Within MACE-MPA-0 (machine-learned potential), AuMnSb (space group P4/nmm, tetragonal) (remark: not the ground state; without LO-TO splitting) is found to have a highest optical phonon frequency at Γ of 172 cm-1. Ag3IS (space group R3, rhombohedral) was studied in DFT (PBEsol), where its ΔEf equals -0.14 eV per atom. Within DFT (PBEsol), ordered Sn0.125Si0.875C (space group Cm, monoclinic) is found to have a direction-averaged hole mass mh (harmonic mean) of 0.648 m₀. pre-perovskite O3PbTi (space group I4/m, tetragonal) ((001) in-plane biaxial strain of +1.5%, no out-of-plane cell relaxation) was studied in DFT (PBE), where its effective mass of electrons equals 1.08 m₀. LaIr3Ge2 (space group P6/mmm) was studied in DFT (PBEsol), where its average volume per atom equals 17.4 Å^3/atom. ordered Hf0.5Zr0.5O2 (space group Cmmm, orthorhombic) was studied in GW (G0W0@PBE), where its calculated Eg (direct) equals 5.286 eV. Within SevenNet-0 (machine-learned potential), C4CaZr (space group P-1, triclinic) is found to have an average volume per atom of 13.3 Å^3/atom. B3 AlSb (at p = 0.5 GPa) was studied in BLYP+SOC (remark: doubtful: it includes the strain energy of another functional's geometry), where its enthalpy difference with respect to wurtzite equals -11.00 meV atom⁻¹. Within r2SCAN meta-GGA, a two-dimensional (2D) nanosheet of Sc2SeTe2 (uniaxially strained in-plane by +3%, normal to a shortest lattice vector) is found to have an ionization potential (IP) of 5.70 eV. Within r2SCAN meta-GGA, AsCd (space group Fm-3m, cubic) is found to have a ΔEf of 0.06 eV per atom. Within DFT (PBEsol), GeN2OSi (space group Cm, monoclinic) ((001) in-plane biaxial strain of -1.5%, no out-of-plane cell relaxation) is found to have an effective mass of electrons of 0.45 m₀. FeMnNiPd (space group P3m1, trigonal) was studied in DFT (PBEsol), where its average volume per atom equals 11.4 Å^3/atom. Within EAM (force field), CoNi2Pt (space group P4mm, tetragonal) is found to have a G_VRH of 60.69 GPa, an aggregate Young's modulus Y (VRH) of 164.1 GPa, an elastic stiffness constant C11 of 284.0 GPa, an elastic stiffness constant C12 of 120.9 GPa, an elastic stiffness constant C13 of 165.2 GPa and an elastic stiffness constant C33 of 200.1 GPa. AlGa2InSb4 (space group Cm, monoclinic) was studied in SevenNet-0 (machine-learned potential), where its average volume per atom equals 31.7 Å^3/atom. Within PET-OMat-S (machine-learned potential), InLiO (space group Pmmm, orthorhombic) (at p = 15 GPa) is found to have an average volume per atom of 11.7 Å^3/atom. cubic GeO3Ti was studied in DFT (PBEsol) (remark: doubtful), where its effective mass of electrons equals 0.27 m₀. Within DFT (PBE), zincblende AlP is found to have an average volume per atom of 20.9 Å^3/atom. Within DFT (PBE), AlCu2GaO4 (space group C2/m, monoclinic) is found to have a G_VRH of 67.47 GPa, an aggregate Young's modulus Y (VRH) of 177.1 GPa, a transverse elastic wave velocity in the polycrystal of 3.501 km/s and a Debye temperature from elastic wave velocities of 526.8 K. AuCoSe2 (space group R3m, rhombohedral) was studied in revPBE, where its ΔEf equals 0.08 eV per atom. Co2HgTi (space group Fm-3m, cubic) was studied in PET-OMat-S (machine-learned potential), where its softest optical mode frequency at q = 0 (negative if unstable) equals 171.7 cm-1. Pd3P2S8 (space group P-3m1) (-0.5% biaxial strain in the (0001) plane) was studied in PBE0@PBE, where its calculated energy band gap equals 3.25 eV. Experimentally, unstrained Pd3P2S8 (P-3m1) has a band gap of 2.12 eV. Within DFT (PBEsol), KNbO6SrZr (space group P4/nmm, tetragonal) is found to have an average volume per atom of 13.4 Å^3/atom. InPbSe2 (space group P4/mmm, tetragonal) was studied in MACE-MPA-0 (machine-learned potential) (remark: without LO-TO splitting), where its highest optical phonon frequency at Γ equals 103 cm-1. Within DFT (PBEsol), CsHSO4 (space group P21/c) (-0.8% uniaxial strain along [100]) is found to have an energy difference ΔE with respect to the unstrained lattice of 0.095 meV atom⁻¹ and a uniaxial stress (+ tensile, − compressive) of -0.161 GPa. Within HSE06 hybrid DFT, CrCuS2 (space group R3m, rhombohedral) (biaxial ε∥ = +3%, (0001) plane) is found to have a calculated energy band gap of 1.10 eV. In the lab, CrCuS2 (R3m) shows a band gap of 0.83 eV (nanostructure, UV-vis-NIR absorption). Eu2F6Fe (space group Cmce, orthorhombic) was studied in PBE+U, where its average volume per atom equals 16.2 Å^3/atom. NbFeSb (space group F-43m) (+4.5% uniaxial strain along [001], other dimensions held) was studied in GW (G0W0@PBEsol), where its calculated energy band gap equals 0.29 eV. Experimentally, unstrained NbFeSb (F-43m) has a band gap of 0.41 eV (room-temperature FTIR reflectance). Within DFT (PBEsol), Fe2O3 (space group R-3c) (+1.6% biaxial strain in the (0001) plane) (remark: doubtful: the run may have ended in a false, metastable or unconverged electronic or spin state) is found to have a perpendicular strain ε⊥ along the (0001) normal of -1.907 %. Within DFT (PBE), AsIMg2 (space group P3m1, trigonal) (biaxial ε∥ = -0.75%, (10-10) plane) is found to have an average volume per atom of 27.0 Å^3/atom. Within HSE06@PBE, AlAs3In2 (space group Cm, monoclinic) (ordered, space group Cm) is found to have a calculated energy band gap of 0.68 eV. Within SevenNet-0 (machine-learned potential), Hf2O8SiSn (space group I-4m2, tetragonal) is found to have a G_VRH of 61.55 GPa, an aggregate Young's modulus Y (VRH) of 167.1 GPa, an elastic stiffness constant C11 of 314.1 GPa, an elastic stiffness constant C12 of 119.7 GPa, an elastic stiffness constant C13 of 125.3 GPa and an elastic stiffness constant C33 of 401.1 GPa. PdSe (space group P63/mmc) was studied in optB86b-vdW, where its density of electronic states g(E) within roughly 0.2 eV on either side of the Fermi level equals 0.466 states/eV per atom and its Fermi-surface average of vF equals 4.857 10⁵ m/s.